orthorhombic Nb2Ru5Ta in Pbam, (100) slab, d_slab = 13.5 Å by BEEF-vdW (remark: doubtful: it includes the strain energy of another functional's geometry) -> surface energy per unit area 2.84 J/m^2
orthorhombic ordered Zr0.5Ti0.5WSi4 in C222, neutral Si-site vacancy (next to 5 Si, 2 Ti, 2 W and 1 Zr), supercell of 24 atoms by WC -> DOS near EF (about ±0.4 eV) 0.330 states/eV per atom
rhombohedral LaSeTeTl in R3m by MVS -> electron band mass 1.17 mₑ
AgAlS2 in P3m1, Ti substituting for Ag, 1 in 9 by r2SCAN meta-GGA -> total spin magnetic moment of the cell 3 Bohr magnetons, largest local spin magnetic moment μ_spin 1.770 Bohr magnetons
Nb6TaMo in Cmcm by r2SCAN meta-GGA -> DOS near EF (about ±0.4 eV) 1.215 states/eV per atom, excess enthalpy over a mechanical mixture of I4/mmm Nb3Mo and I4/mmm Nb3Ta 1.394 meV atom⁻¹
RhNiCu6 in P4/mmm, Li substituting for Cu (next to 8 Cu and 4 Rh), 1 in 24 by r2SCAN meta-GGA -> substitution energy E_sub -0.28 eV
monoclinic Cu3Pd5Sn3 in Cm by r2SCAN meta-GGA -> mean bond length at the Pd site for 12-fold coordination 2.802 Å, mean bond length at the Cu site for 12-fold coordination 2.806 Å
monoclinic ordered GeS0.125Se0.375Te0.5 in Pm by DFT-LDA -> computed widest band gap in the vicinity of the Fermi level 0.519 eV, computed energy gap between occupied and unoccupied states 0.519 eV
orthorhombic ordered In0.6Al0.4P0.8As0.2 in Imm2, (010) slab, d_slab = 6.1 Å by PET-OMat-S (machine-learned potential) -> surface energy per unit area 0.70 J/m^2
tetragonal CrGa3Ti4 in I4/mmm, vanadium atom occupying a Ti lattice site, on 1 of 16 sublattice sites by r2SCAN+SOC -> substitution energy E_sub 0.83 eV
trigonal CdPb2STe2 in P-3m1 by PET-MAD-S 1.6 (machine-learned potential) -> formation energy per atom -0.54 eV atom⁻¹
NaCl-type LaSe by DFT (PBEsol) -> DOS near EF (about ±0.4 eV) 0.550 states/eV per atom, frequency of the highest optical mode at Γ in the computed cell 187.9 1/cm
triclinic Ag2BaSe3SnTe in P1, Fe atom occupying a Sn lattice site, on 1 of 4 sublattice sites by r2SCAN+rVV10 (remark: doubtful: it includes the strain energy of another functional's geometry) -> substitution energy E_sub 0.75 eV
monoclinic PtS2Se2Sn in Cm by rVV10 -> atomic volume 23.1 Å³/atom
tetragonal RuSn2 in I4/mcm, Pt atom occupying a Sn lattice site, on 1 of 16 sublattice sites by optB88-vdW -> DOS near EF (about ±0.4 eV) 0.652 states/eV per atom
trigonal Co7Fe5 in P3m1, Ir atom occupying a Co lattice site (site 7 of 7), 14.3% Ir doping by PBEsol+DMFT (remark: doubtful: the result may owe much to the strain of another method's geometry) -> largest persistent d-electron local moment in the paramagnet 1.408 Bohr magnetons
tetragonal CaLa4N4 in I4/m, (101) slab, d_slab = 8.9 Å by r2SCAN meta-GGA -> average nearest-neighbor distance ⟨dNN⟩ 2.348 Å, height difference between the highest and lowest nuclei in the film 7.824 Å, separation of the closest pair of atoms 2.295 Å
triclinic N6Ti4VZr in P1 by r2SCAN meta-GGA -> lattice constant a 3.033 Å, b 6.057 Å, c-axis lattice parameter 6.791 Å
RbCdIrCl6 in P312 by DFT-LDA (remark: doubtful) -> hole effective mass (harmonic mean over directions) 2.678 mₑ
tetragonal B2Fe3 in P4/mbm by r2SCAN meta-GGA (remark: doubtful) -> formation energy per atom -0.25 eV atom⁻¹
orthorhombic ordered ZrIn0.5Al0.5 in Pmmm, (110) slab, d_slab = 5.0 Å by r2SCAN meta-GGA -> surface energy per unit area 1.52 J/m^2
Ti6IrCo in I4/mmm by r2SCAN meta-GGA -> atomic volume 15.6 Å³/atom
monoclinic Ge2Nb2Ni in C2/m, (100) slab, d_slab = 4.3 Å by r2SCAN meta-GGA (remark: doubtful) -> DOS near EF (about ±0.2 eV) 0.567 states/eV per atom
trigonal Cd5Se6Zn in P3m1, neutral Se self-interstitial, 36-atom cell, chemical potentials of the pure elements by DFT-LDA (remark: doubtful: it includes the strain energy of another functional's geometry) -> defect formation energy 0.47 eV
tetragonal AuGe4Pt3Sr2 in P-4m2, neutral Pt-site vacancy (4-fold site), 30-atom cell, chemical potentials of the pure elements by PET-OMAD-S (machine-learned potential) -> defect formation energy 1.13 eV
YNiGe3 in Cmmm by r2SCAN meta-GGA -> lattice constant a 4.064 Å, b 21.50 Å, c-axis lattice parameter 4.091 Å, crystal density 6.792 g/cm3, average nearest-neighbor distance ⟨dNN⟩ 2.457 Å, separation of the closest pair of atoms 2.281 Å [experimental value: a = 4.06, b = 21.529, c = 4.063 Å (SmNiGe3-type orthorhombic, powder XRD, on the paper's own axes)]
cubic CCo3Ga in Pm-3m by DFT (PBEsol) -> DOS near EF (about ±0.4 eV) 0.762 states/eV per atom
ilmenite LiNbO3, Te atom occupying a Nb lattice site, on 1 of 8 sublattice sites by HSE06 hybrid DFT -> computed widest band gap in the vicinity of the Fermi level 3.205 eV, computed energy gap between occupied and unoccupied states 0.953 eV, total spin magnetic moment of the cell 1 Bohr magnetons, largest local spin magnetic moment μ_spin 0.152 Bohr magnetons [experimental value: undoped LiNbO3 (R3c): optical gap 3.7 eV (single crystal)]
monoclinic Ga4InN3PSb in Cm by PET-OMat-S (machine-learned potential) -> Debye temperature (elastic) 345.0 K
Ta5W4Pt in P4/mmm, (110) surface, 9.1 Å film by MACE-MPA-0 (machine-learned potential) -> surface energy per unit area 2.64 J/m^2
MnCo3Ga2 in P4/mmm by PET-OMat-S (machine-learned potential) -> atomic volume 11.8 Å³/atom
GaNiO3, (001) surface slab, approximately 9 Å in thickness, {0001}-oriented with respect to the parent hexagonal axes by HSE06 hybrid DFT -> net magnetic moment μ 0.20 μB/atom